First-principles data

Al₂Be₂O₅ (space group C2/c) | r2SCAN | shear modulus 145 GPa | Young's modulus (Y) 355 GPa
Al₂BaIr₂ (space group I4/mmm) | r2SCAN | net magnetization 0.00 μ_B/atom
BaGe₃Ni₅ (space group Cmcm) | r2SCAN | net magnetization 0.00 μ_B/atom
F₂Mn (space group Fd3̄m) | r²SCAN+U | density 1.60 g/cm³ [observed: F2Mn (P42/mnm): density = 3.98 g/cm³ (single crystal)]
AlMnNi₆ (space group Fm3̄m) | r2SCAN | net magnetization 0.78 μ_B/atom [observed: Mn0.5Al0.5Ni3 (alloy, Pm-3m): saturation moment per atom = 0.465 μB (Spontaneous magnetisation extrapolated to 0 K)]
KMo₃Se₃ (space group P6₃/m) | r2SCAN | mean atomic volume 23.5 Å³ per atom
Cs2NaCeBr6 (space group Fm-3m) | the Hubbard-I limit (on PBEsol, with multiplets scaled to measurement) | valence of the f ion in the Hubbard-I limit 3 | energy cost of promoting an electron from the occupied bands into the f states within Hubbard-I 5.6 eV
RhTi2Te4 (space group P-3m1) | r²SCAN+D4 | largest site-resolved magnetic moment 0.23 μ_B | μ_0M_s 0.04 T | magnitude of the spin polarization at the Fermi level 0.0 % | ferromagnetic stabilization energy relative to the lowest competing magnetic order 1 meV per magnetic atom
AlLaMg (space group Imma) | r2SCAN | shear modulus 35 GPa | Young's modulus (Y) 85 GPa
F₆HgU (space group P4₂/m) | r²SCAN+U | calculated bandgap 1.19 eV
CsNaTe (space group P4/nmm) | r2SCAN | mean atomic volume 40.7 Å³ per atom
HfLi₂N₂ (space group P3̄m1) | HSE06 | calculated Eg^dir 3.86 eV
Br₄Nb (space group C2/m) | PBE+D3 | mean atomic volume 28.7 Å³ per atom [observed: volume = 28.93 Å³/atom (298 K, diffraction)]
ORb₂ (space group P6₃/mmc) | HSE06 | calculated Eg^dir 3.17 eV
N₄Si₃ (space group P2/m) | HSE06 | calculated Eg^dir 5.03 eV [observed: N4Si3 (Fd-3m): band gap = 4.85 eV (powder, soft X-ray emission and absorption)]
AcF₄Na (space group P3) | r2SCAN | mean atomic volume 14.9 Å³ per atom
CsGeS₄Sm (space group P2₁) | PBE (remark: 4f moments left out) | net magnetization 0.00 μ_B/atom
FeI₁₂La₆Na (space group R3̄) | a test of r²SCAN+rVV10's magnetic order (no splitting calculated) | average altermagnetic spin splitting (HSE06) 0.000 eV
CsH₃Sn (space group R3m) | HSE06 | calculated bandgap 2.22 eV
Bi₂K₃Sc (space group Ibam) | HSE06 | calculated Eg^dir 1.17 eV
Cl₈CoPd₃ (space group R3̄m) | r²SCAN+U | calculated bandgap 1.21 eV
Li₃O₃Y (space group Pm3̄m) | HSE06 | calculated Eg^dir 3.41 eV
B₆Ga₄O₁₅ (space group R3) | G0W0@r²SCAN, before the exciton | calculated Eg (G0W0, no excitonic correction) 7.88 eV
Br₂OSe (space group P1̄) | r2SCAN | density 3.59 g/cm³ | ΔE vs. competing phases 6 meV/atom | cohesive energy (E_coh) 2.36 eV per atom [observed: Br2OSe (phase not stated): density = 3.38 g/cm³ (298 K)]
NiGeS (space group Pca21) | r²SCAN+rVV10 | ΔEf -0.44 eV per atom
EuGa₂Se₄ (space group Cccm) | r²SCAN+rVV10 | ΔEf -1.20 eV per atom
KS₂Sc (space group R3̄m) | r²SCAN+rVV10 | mean atomic volume 22.6 Å³ per atom [observed: volume = 22.76 Å³/atom (292 K, diffraction)]
Fe₆Mn₄O₁₂Se (space group I4̄3m) | r²SCAN+U | net magnetization 0.00 μ_B/atom
Ba₃O₇SiV (space group P2₁) | r²SCAN+U (remark: the magnetic order is undecided) | net magnetization 0.08 μ_B/atom
FeGaLi₂O₄ (space group I4̄2m) | HSE06 | mean atomic volume 10.8 Å³ per atom
B₄Mn₃Pd (space group Pm) | r2SCAN | mean atomic volume 9.1 Å³ per atom
Mn₄S₈Ta (space group C2/m) | r2SCAN | ΔEf -0.90 eV per atom